Computed values

## Pb2Si in Imm2, #44, +1.5% uniaxial strain parallel to [100]
DFT-r2SCAN results
lattice constant a: 4.569 Å
unit-cell parameter b: 13.65 Å
lattice constant c: 6.494 Å
D_calc: 7.256 g/cm³
avg. NN distance rNN: 2.740 Å
min. Pb–1NN distance: 2.690 Å

## MgZnO2 in P3m1, #156, +0.8% (0001) biaxial strain
DFT-PBE results
lattice constant a: 3.325 Å
lattice constant c: 15.51 Å
D_calc: 4.082 g/cm³
avg. NN distance rNN: 2.002 Å
min. Zn–1NN distance: 2.008 Å
maximum first-shell bond length around zinc: 2.026 Å

## HfWCN in R3m, #160, at 15 GPa
DFT-PBE results
lattice constant a: 3.123 Å
lattice constant c: 15.24 Å
D_calc: 15.03 g/cm³
avg. NN distance rNN: 2.177 Å
min. Hf–1NN distance: 2.214 Å
maximum first-shell bond length around hafnium: 2.246 Å

## NbWMo2 in Cmm2, #35, +3% uniaxial strain parallel to [100]
DFT-PBE results
lattice constant a: 3.288 Å
unit-cell parameter b: 4.495 Å
lattice constant c: 8.989 Å
D_calc: 11.71 g/cm³
avg. NN distance rNN: 2.749 Å
min. Nb–1NN distance: 2.785 Å

## NbWSe2Te2 in P3m1, -3% biaxial strain in the (0001) plane
PBE+D3(BJ) results
lattice constant a: 3.347 Å
lattice constant c: 13.28 Å
D_calc: 8.893 g/cm³
avg. NN distance rNN: 2.613 Å
min. Nb–1NN distance: 2.561 Å
maximum first-shell bond length around niobium: 2.770 Å

## Pb5Se2Te3 in C2/m, #12, +0.5% (001) biaxial strain
DFT-PBEsol results
lattice constant a: 14.16 Å
unit-cell parameter b: 6.359 Å
lattice constant c: 9.955 Å
D_calc: 8.271 g/cm³
avg. NN distance rNN: 3.092 Å
min. Te–1NN distance: 3.168 Å

## marcasite-type RuP2 in Pnnm, #58
DFT-PBEsol results
lattice constant a: 5.102 Å
unit-cell parameter b: 5.869 Å
lattice constant c: 2.862 Å
D_calc: 6.318 g/cm³
avg. NN distance rNN: 2.270 Å
min. Ru–1NN distance: 2.334 Å
lab value: a = 5.117, b = 5.891, c = 2.871 Å (diffraction, on the paper's own axes), density 6.256 g/cm³ (loellingite, 298 K)

## YSn2TaO6 in P4/mmm, at 12 GPa
DFT-PBE results
lattice constant a: 4.100 Å
lattice constant c: 8.197 Å
D_calc: 7.269 g/cm³
avg. NN distance rNN: 2.150 Å
Sn-site bond length averaged over the 12 nearest neighbours: 2.909 Å

## WMo3S5Se3 in Cm, +0.8% biaxial strain in the (100) plane
PBE+D3(BJ) results
lattice constant a: 25.25 Å
unit-cell parameter b: 3.224 Å
lattice constant c: 5.580 Å
D_calc: 6.515 g/cm³
avg. NN distance rNN: 2.437 Å
min. W–1NN distance: 2.403 Å

## TiCo4Al in F-43m, #216
DFT-r2SCAN results
lattice constant a: 6.530 Å
D_calc: 7.410 g/cm³
avg. NN distance rNN: 2.430 Å

## AgCu3In2 in Amm2, #38, -1.2% (001) biaxial strain
DFT-PBEsol results
lattice constant a: 4.526 Å
unit-cell parameter b: 4.549 Å
lattice constant c: 9.005 Å
D_calc: 9.461 g/cm³
avg. NN distance rNN: 2.644 Å
min. Ag–1NN distance: 2.607 Å

## CoCu in P63/mmc, #194
DFT-PBEsol results
lattice constant a: 2.463 Å
lattice constant c: 8.338 Å
D_calc: 9.287 g/cm³
avg. NN distance rNN: 2.463 Å
min. Cu–1NN distance: 2.463 Å
maximum first-shell bond length around copper: 2.523 Å

## Ag2TaNbO6 in R3
DFT-r2SCAN results
lattice constant a: 5.528 Å
lattice constant c: 13.81 Å
D_calc: 7.982 g/cm³
avg. NN distance rNN: 2.023 Å
min. Ta–1NN distance: 1.921 Å
maximum first-shell bond length around tantalum: 2.075 Å

## ZrHf2TiS8 in C222, #21, +3% uniaxial strain parallel to [001]
DFT-PBE results
lattice constant a: 6.958 Å
unit-cell parameter b: 11.03 Å
lattice constant c: 7.296 Å
D_calc: 4.463 g/cm³
avg. NN distance rNN: 2.483 Å
min. Hf–1NN distance: 2.519 Å

## MnFe5Se6 in P-3m1, #164, +2.4% (0001) biaxial strain
DFT (LDA) results
lattice constant a: 3.567 Å
lattice constant c: 15.07 Å
D_calc: 8.077 g/cm³
avg. NN distance rNN: 2.389 Å
min. Se–1NN distance: 2.352 Å
maximum first-shell bond length around selenium: 2.495 Å

## PbCd2Te3 in Imm2
DFT-PBEsol results
lattice constant a: 4.631 Å
unit-cell parameter b: 14.52 Å
lattice constant c: 6.724 Å
D_calc: 5.986 g/cm³
avg. NN distance rNN: 2.847 Å

## ScInCS in P3m1
PBE+D3(BJ) results
lattice constant a: 3.836 Å
lattice constant c: 6.420 Å
D_calc: 4.138 g/cm³
avg. NN distance rNN: 2.213 Å

## Mg2Mn2N in P4/mmm, #123
DFT-PBE results
lattice constant a: 4.354 Å
lattice constant c: 3.750 Å
D_calc: 4.028 g/cm³
avg. NN distance rNN: 2.196 Å

## Cd3S2Te in P3m1, #156
DFT (LDA) results
lattice constant a: 4.227 Å
lattice constant c: 10.41 Å
D_calc: 5.451 g/cm³
avg. NN distance rNN: 2.542 Å
min. Te–1NN distance: 2.716 Å
maximum first-shell bond length around tellurium: 2.776 Å

## PtP2SnSe6 in C2, #5, -1% uniaxial strain parallel to [001]
rev-vdW-DF2 results
lattice constant a: 6.655 Å
unit-cell parameter b: 11.56 Å
lattice constant c: 6.968 Å
D_calc: 5.431 g/cm³
avg. NN distance rNN: 2.307 Å
min. Sn–1NN distance: 2.859 Å

## Al2NP in R3m, #160, +1% uniaxial strain parallel to [1-100]
DFT-PBEsol results
lattice constant a: 3.468 Å
lattice constant c: 17.41 Å
D_calc: 2.737 g/cm³
avg. NN distance rNN: 2.027 Å
min. N–1NN distance: 1.901 Å
maximum first-shell bond length around nitrogen: 2.073 Å

## Pb2BiTaO6 in Amm2, #38, +1.6% (001) biaxial strain
DFT-PBE results
lattice constant a: 8.240 Å
unit-cell parameter b: 6.496 Å
lattice constant c: 6.691 Å
D_calc: 8.349 g/cm³
avg. NN distance rNN: 2.089 Å
min. Ta–1NN distance: 1.847 Å

## Cr3Ag2Se6O18 in P-1
PBE+U results
lattice constant a: 5.013 Å
unit-cell parameter b: 9.164 Å
lattice constant c: 10.86 Å

## HfTa2NbN4 in Cmmm, #65, at 4.5 GPa
DFT-PBE results
lattice constant a: 6.254 Å
unit-cell parameter b: 8.845 Å
lattice constant c: 3.135 Å
D_calc: 13.20 g/cm³
avg. NN distance rNN: 2.205 Å
min. Nb–1NN distance: 2.224 Å